DFT results

DFT-r2SCAN gives rhombohedral LiHV$_{2}$O$_{6}$ (space group R3) (cell parameters taken from LiHNb$_{2}$O$_{6}$) a calculated band gap E$_{g}$ of 2.69 eV.
SevenNet-0 (machine-learned potential) gives HfNb2TiO8 (space group Pm) (+2.4% uniaxial strain along [100], other dimensions held) an energy relative to the unstrained structure of 5.453 meV/atom and a uniaxial tensile stress (negative in compression) of 5.966 GPa.
Stillinger-Weber (force field) predicts that trigonal Cd$_{2}$Zn$_{2}$S$_{3}$Se (space group P3m1) ((0001) in-plane biaxial strain of +1.5%) (remark: without LO-TO splitting) has a maximum zone-center phonon frequency (no LO-TO splitting) of 440 1/cm.
SevenNet-l3i5 (machine-learned potential) gives CsAlSiO4 (space group P63) a lowest zone-centre optic mode frequency (negative when imaginary) of 63.80 1/cm.
DFT-PBEsol gives cubic EuTiO$_{3}$ ((110) in-plane biaxial strain of +2.4%) a cell volume per atom of 12.0 Å³ per atom. In experiments on unstrained EuTiO3 (Pm-3m), the volume is 11.91 Å³/atom (diffraction).
DFT-PBEsol predicts that Ba2YTaF12 (space group C222) (-2% uniaxial strain along [010]) has a cell volume per atom of 15.3 Å³ per atom.
vdW-DF-C09 predicts that CaCu5-type LaNi5 (space group P6/mmm) (remark: doubtful: the smearing may have much effect on the result) has a spin polarization ratio near the Fermi energy of -7.83 % and a maximum atom-resolved spin moment of 0.164 μB.
DFT-PBE gives hexagonal CoPtCu$_{6}$ (space group P-6m2) ((0001) in-plane biaxial strain of -0.75%) an out-of-plane strain normal to (0001) of 0.574 %.
DFT-PBEsol gives Sr4As2O (space group I4/mmm) a calculated band gap E$_{g}$ of 1.07 eV.
HSEsol predicts that a sheet of ZrS$_{2}$ (cell parameters taken from PtS$_{2}$) has a calculated lowest direct bandgap of 2.491 eV.
DFT-PBE predicts that orthorhombic CsPbIClBr (space group Pmmm) has a cell volume per atom of 44.5 Å³ per atom.
rVV10 gives VAsCl (space group Amm2) (-4.5% biaxial strain in the (100) plane) a magnetization M of 0.01 μB per atom.
SevenNet-l3i5 (machine-learned potential) gives Li4Ti2PbSiO10 (space group P-4m2) a lowest zone-centre optic mode frequency (negative when imaginary) of -107.1 1/cm.
HSE06@PBE gives monoclinic MgPbGe$_{2}$N$_{4}$ (space group Cm) a calculated lowest direct bandgap of 2.436 eV.
DFT (LDA) gives Si5C3Ge2 (space group R3m) (-0.5% biaxial strain in the (0001) plane) a density of states N(E) averaged over approximately E$_{F}$ ± 0.2 eV of 0.234 states/eV per atom.
DFT-PBEsol gives osbornite (TiN) ([111] axis strained uniaxially by +0.8%) a cell volume per atom of 9.3 Å³ per atom. Experiment gives unstrained TiN (Fm-3m) a volume of 9.49 Å³/atom (diffraction).
DFT-PBE predicts that Ga5PAs4 (space group R3m) has a unit-cell parameter a of 4.030 angstrom, a c of 49.34 angstrom, a calculated density of 4.876 g/cm³, an average nearest-neighbour interatomic distance of 2.454 angstrom, a shortest bond length from P to its first coordination sphere of 2.389 angstrom and a longest P–neighbour distance in the first coordination sphere of 2.443 angstrom.
DFT-PBE gives orthorhombic BaTiTe$_{2}$H$_{2}$ (space group Pmm2) ((100) in-plane biaxial strain of +2.25%) (remark: doubtful: the gap is so narrow that the bands may be crossed or inverted) a calculated lowest direct bandgap of 0.124 eV.
DFT (LDA) gives tetragonal ZnBiAlS$_{4}$ (space group I-4) a conduction-band effective mass of 0.95 m₀.
SevenNet-0+D3(BJ) (machine-learned potential) gives monoclinic Sc$_{2}$GeSiO$_{7}$ (space group Cm) a shear modulus (VRH average) of 56.32 GPa, a Hill Young's modulus E$_{H}$ of 149.0 GPa, a ν (Hill average) of 0.323, an isotropic aggregate V$_{P}$ of 7.550 km s⁻¹, a polycrystalline transverse sound velocity of 3.863 km s⁻¹ and a Debye temperature Θ$_{D}$ from the average sound velocity of 561.1 K.
PET-OMat-S (machine-learned potential) gives orthorhombic PtNi$_{2}$ (space group Immm) ([100] axis strained uniaxially by -3%) a cell volume per atom of 12.4 Å³ per atom.
DFT-PBEsol gives orthorhombic MnZn$_{3}$SeTe$_{3}$ (space group Amm2) a hole effective mass m$_{h}$* harmonically averaged over directions of 0.198 m₀ and a maximum atom-resolved spin moment of 4.120 μB.
DFT (LDA) gives Cd2YCP (space group P4mm) (on the lattice of Mg2YCP) a density of states N(E) averaged over approximately E$_{F}$ ± 0.2 eV of 0.190 states/eV per atom.
HSE06@PBE predicts that hydrophilite (CaCl$_{2}$) has a calculated lowest direct bandgap of 7.219 eV. When it is measured, the band gap is 10.5 eV (single crystal, XPS and quantum yield).